DFT results

GW (G₀W₀@PBE) run on ordered Mg₀.₂₅Zn₀.₇₅O in Amm2, no. 38 finished: calculated band gap = 2.79 eV; vs lab value: Mg0.25Zn0.75O (alloy, P63mc): band gap 3.83 eV (film, optical absorption)
HSE06@PBE run on ordered Ba₀.₂₅Sr₀.₇₅SiN₂ in Cm, no. 8, (001) biaxial strain, ε = -1.5% finished: calculated band gap = 4.07 eV
SCAN run on VTa₄C₅ in C2/m, no. 12 finished: calculated band gap = 0.00 eV
HSE06@PBE run on Al₃AsSb₂ in P3m1, no. 156, [0001]–[1-100] shear strain: +4.5% finished: calculated band gap = 0.98 eV
DFT-LDA run on ordered In₀.₂₅Ga₀.₅Al₀.₂₅Sb in Pmm2, no. 25 finished: calculated band gap = 0.20 eV
GLLB-SC run on O3-type sodium cobalt oxide finished: calculated band gap = 2.45 eV
RPBE+D3 run on antiperovskite SnCa₃O in Pm-3m, no. 221, uniaxial strain ∥ [001]: +2.25% finished: calculated band gap = 0.00 eV
r2SCAN0 run on GaCu₂ScO₄ in P-3m1, no. 164, P = 12 GPa finished: calculated band gap = 3.91 eV